Calculated properties

At the DFT-r2SCAN level, Cs₃F₂Br (P-3m1) (-4.5% biaxial (10-10) strain at constant perpendicular cell length) shows a calculated electronic band gap of 5.01 eV.
According to DFT-HSE06, Al2BAs3 (P3m1) (-0.5% uniaxial strain along [0001]) has a calculated electronic band gap of 1.21 eV.
At the DFT-HSE06 level, SrTaIr₂Al (I-4m2) (cell parameters taken from SrHfIr₂Al) shows a calculated electronic band gap of 0.00 eV.
At the DFT-PBEsol level, dicobalt nitride (Pnnm) (applied [010]–[100] shear of +5.4%) shows a calculated electronic band gap of 0.00 eV.
At the DFT-r2SCAN level, CsRbSrS2O8 (R3m) (on the lattice of CsRbSrSe2O8) shows a calculated electronic band gap of 6.05 eV.
According to r2SCAN+rVV10, Ti₄PtS₅Se₅ (P3m1) has a calculated electronic band gap of 0.00 eV.
At the MS0 level, K3RbGe2As4 (Cm) (+2% uniaxial strain along [100]) shows a calculated electronic band gap of 1.31 eV.
Measurements on GaAs0.5Sb0.5 (alloy, F-43m) find a band gap of 0.81 eV. At the DFT-HSE06 level, ordered GaAs₀.₅Sb₀.₅ (Pmm2) shows a calculated electronic band gap of 0.54 eV.
According to DFT-r2SCAN, MnGa2SO3 (P1) (remark: not the ground state) has a calculated electronic band gap of 1.46 eV.
At the r2SCAN+rVV10 level, RhNi₂Sn (P4/mmm) shows a calculated electronic band gap of 0.00 eV.
According to AM05, LaPdZn₂ (R3m) has a calculated electronic band gap of 0.00 eV.
At the HSE06+D3(BJ) level, HgGaSTe (P-3m1) shows a calculated electronic band gap of 0.00 eV.
According to DFT-HSE06, K₃RbAu₂P₂ (Pm) has a calculated electronic band gap of 1.51 eV.
At the DFT-HSE06 level, NiCu₂Ag₂ (Cm) shows a calculated electronic band gap of 0.00 eV.
According to DFT-r2SCAN, Ba4N3F (Pm-3m) has a calculated electronic band gap of 0.00 eV.
At the DD-r2SCANH level, ordered Hf₀.₅Zr₀.₅O₂ (I-4m2) (at 7.5 GPa) shows a calculated electronic band gap of 6.74 eV.
According to DFT-HSE06, CdHg2Te3 (Cmc21) has a calculated electronic band gap of 0.48 eV.
When InSe (γ) is measured, the band gap is 1.25 eV (direct, bulk). According to HSE06+D3(BJ), indium monoselenide (I4/mmm) (remark: doubtful) has a calculated electronic band gap of 0.20 eV.
At the DFT-HSE06 level, CsZnP (P6₃/mmc) shows a calculated electronic band gap of 1.10 eV.
At the TM level, Y₂CN₂O₂ (P-3m1) (cell parameters taken from Lu₂CN₂O₂) shows a calculated electronic band gap of 3.89 eV.
According to HSE12, Ni₃Al₂Si (P4/mmm) has a calculated electronic band gap of 0.00 eV.
At the DFT-PBEsol level, CoGa₂ (P4/mmm) (+2% biaxial (110) strain at constant perpendicular cell length) shows a calculated electronic band gap of 0.00 eV.
According to r2SCAN+SOC, Na2AcLaSe4 (P2/m) (on the lattice of Na2AcYSe4) has a calculated electronic band gap of 2.36 eV.
In the lab, unstrained CdS (wurtzite, P63mc) shows a band gap of 2.5 eV (bulk). According to rSCAN, B1 cadmium sulphide (-0.5% isotropic strain within the (110) plane) has a calculated electronic band gap of 0.54 eV.
At the DFT (LDA) level, Ga₅AlP₄As₂ (P3m1) shows a calculated electronic band gap of 0.37 eV.
In the lab, In0.8Ga0.2As (alloy, zinc blende, F-43m) shows a band gap of 0.56 eV (film, 77 K, photoluminescence). According to DFT-HSE06, ordered In₀.₈Ga₀.₂As (Imm2) has a calculated electronic band gap of 0.50 eV.
According to DFT-HSE06, ordered ZnS₀.₅Se₀.₅ (P3m1) has a calculated electronic band gap of 2.68 eV.
According to PBEsol+DMFT, CrPt₅ (P-62m) (remark: not the ground state) has a calculated electronic band gap of 0.00 eV.
According to MN15, NaAgYInI₆ (R3) (+1% isotropic strain within the (0001) plane) has a calculated electronic band gap of 4.68 eV.
In the lab, Cs2Te (Pnma) shows a band gap of 3.3 eV. According to RS-DDH, caesium telluride (Pnma) has a calculated electronic band gap of 3.33 eV.
Experiment gives MgSe (F-43m) a band gap of 4.0 eV (zincblende). According to DFT-HSE06, zincblende magnesium selenide has a calculated electronic band gap of 3.65 eV.
According to DFT-PBEsol, strontium dicarbide-I (-0.5% isotropic strain within the (100) plane) has a calculated electronic band gap of 1.39 eV.